Simulation summary

According to DFT-PBE, Pd (palladium) has a free-carrier plasma energy averaged over all directions of 7.035 eV and a ρ_0λ averaged over transport directions of 4.336 10⁻¹⁶ Ω m². Measurements on Pd (Fm-3m) find a plasma energy of 5.46 eV (Drude fit by eye to infrared optical constants).
At the DFT (LDA) level, PtAg in P4/mmm, tetragonal shows a free-carrier plasma energy averaged over all directions of 6.905 eV, an in-plane Drude plasma frequency of 7.612 eV, an intraband plasma energy for polarisation parallel to the c axis of 5.210 eV, a ρ_0λ averaged over transport directions of 8.210 10⁻¹⁶ Ω m², a ρλ perpendicular to the c-axis of 6.714 10⁻¹⁶ Ω m² and a c-axis resistivity–mean free path product of 14.82 10⁻¹⁶ Ω m².
At the DFT (LDA) level, Pt (platinum) shows a free-carrier plasma energy averaged over all directions of 8.901 eV and a ρ_0λ averaged over transport directions of 3.437 10⁻¹⁶ Ω m². Measurements on Pt (Fm-3m) find a plasma energy of 5.1 eV.